Q: What does DFT-r2SCAN give for Y6Ga2CN (P4/mmm)?
A: The cell volume per atom is 22.1 Å³ per atom.

Task: estimate the DFT (LDA) result for CClN (Pmmn).
Answer: cell volume per atom 17.5 Å³ per atom
Measurements on CClN (Pmmn) find a volume of 21.63 Å³/atom (diffraction).

Q: What does SevenNet-0 (machine-learned potential) give for CaMg2La (Fm-3m)?
A: The cell volume per atom is 31.0 Å³ per atom.

Task: estimate the DFT-r2SCAN result for CuNi2In intermetallic (I-4m2).
Answer: cell volume per atom 13.0 Å³ per atom